EAM (force field) run on Fe3CoPtNi (P4mm) (remark: doubtful: it relaxed to a cell whose proportions differ from the given one's by over 8%) finished: arithmetic mean of the Voigt and Reuss shear moduli = 68.57 GPa, Hill-averaged Young's modulus = 184.0 GPa, C11 = 237.0 GPa, C12 = 183.1 GPa, C13 = 171.8 GPa, C33 = 222.3 GPa
PET-OMAD-S (machine-learned potential) run on Zr₃Sn₃Ta₂N₂ (zirconium tin tantalum nitride) (Fmmm, no. 69) finished: arithmetic mean of the Voigt and Reuss shear moduli = 66.37 GPa, Hill-averaged Young's modulus = 171.3 GPa, polycrystalline Poisson's ratio ν (Hill average) = 0.291, isotropic aggregate VP = 4.881 km s⁻¹, S-wave velocity of the polycrystalline material = 2.651 km s⁻¹, Debye temperature from elastic constants = 336.4 K
MACE-MPA-0 (machine-learned potential) run on rutile germanium(IV) oxide finished: arithmetic mean of the Voigt and Reuss shear moduli = 129.6 GPa, Hill-averaged Young's modulus = 320.8 GPa, C11 = 275.3 GPa, C12 = 139.3 GPa, C13 = 146.4 GPa, C33 = 474.8 GPa [expt.: shear modulus 150.8 GPa (rutile structure, 298 K, isotropic average), Young's modulus 378 GPa (tetragonal, isotropic average), C11 337.2 GPa (rutile structure, 298 K), C12 188.2 GPa (rutile structure, 298 K), C13 187.4 GPa (single crystal, ultrasonics), C33 599.4 GPa (rutile structure, 298 K)]
r²SCAN+D3(BJ) run on C14H4Br6N4 (P-1) finished: arithmetic mean of the Voigt and Reuss shear moduli = 6.77 GPa, Hill-averaged Young's modulus = 17.26 GPa, polycrystalline Poisson's ratio ν (Hill average) = 0.275